First-principles data

formula	symmetry	method	mean atomic volume [Å^3/atom]	experiment
magnesium mercury zinc oxide Mg24HgZn7O32	P-42m	DFT-r2SCAN	9.6	-
CsRbHg	R3m	DFT-r2SCAN	68.5	-
Mg3ZnO4	I4/mmm	DFT-r2SCAN	9.4	-
CaB2O2(OH)4	C2/c	DFT-r2SCAN	8.1	volume = 8.18 Å³/atom (diffraction)
kyanite (Al2O5Si)	-	DFT-r2SCAN	9.2	volume = 9.19 Å³/atom (diffraction)
molybdenum indium phosphide MoIn26P27	F-43m	r²SCAN+rVV10	25.4	-
calcium tin sulfide Ca2SnS4	Cmmm	r²SCAN+rVV10	24.9	-
CaPbSb2O7	Imma	DFT-r2SCAN	13.3	-
Cd4GeMg4Se16Zn7	P1	HSEsol	24.7	-
thulium nickel silicide Tm3Ni6Si2	Im-3m	DFT-r2SCAN	14.6	-
lanthanum yttrium oxide La4Y2O9	C2/m	DFT-r2SCAN	15.9	-
Ag12Ge5Hg6RuS24	P1	r²SCANh	23.1	-
SeSi	C2/m	vdW-DF-cx	25.1	-
neodymium scandium hafnium nitride Nd2Sc13Hf15N30	C2/m	DFT-r2SCAN	11.8	-
Ta-Fe-Al compound Ta2FeAl3	P6_3/mmc	DFT-r2SCAN	14.8	-
actinium zinc oxide Ac2ZnO4	P4_2/ncm	DFT-HSE06	15.0	-
Pt4Al	I4/m	DFT-r2SCAN	15.0	-
W-Al compound W3Al	P4/nmm	DFT-PBEsol	15.4	-
F64HgSb16Zn7	C2/m	rev-vdW-DF2	14.9	-
BMg8O32V15	P1	r²SCAN+U	10.7	-
Co2Cs3KN7W2	Cmcm	DFT-r2SCAN	20.5	-
WC-type MoN	P-6m2	DFT-PBEsol	9.9	MoN (P63mc): volume = 10.01 Å³/atom (diffraction)
CHf2O2	P-3m1	r²SCAN+rVV10	11.6	-
hafnium tantalum lead boride HfTa3PbB4	Immm	DFT-r2SCAN	13.6	-